Calculated properties

Q: What does r2SCAN+rVV10 give for CuMn3Cl8 in C2/m, monoclinic?
A: The volume is 21.8 Å3/atom.

Task: estimate the r2SCAN result for GdCuSi2 in Cmcm, orthorhombic.
Answer: volume 17.1 Å3/atom

Q: What does r2SCAN give for Sc3RuAg2 in Cmmm, orthorhombic?
A: The volume is 18.6 Å3/atom.

Task: estimate the r2SCAN+rVV10 result for Bi3OSe3 in P63/m, hexagonal.
Answer: volume 28.0 Å3/atom

Task: estimate the r2SCAN result for Ba(O2)2 (barium superoxide) in C2/c, monoclinic.
Answer: volume 14.4 Å3/atom

Q: What does r2SCAN give for K2GeSi6O15 in P-1, triclinic?
A: The volume is 12.8 Å3/atom.
Measurements on K2GeSi6O15 (Cc) find a volume of 13.29 Å³/atom (diffraction).

Q: What does r2SCAN+rVV10 give for GdMnSi in P4/nmm, tetragonal?
A: The volume is 19.6 Å3/atom.

Q: What does r2SCAN give for Sr4ZrN4 in P-1, triclinic?
A: The volume is 19.8 Å3/atom.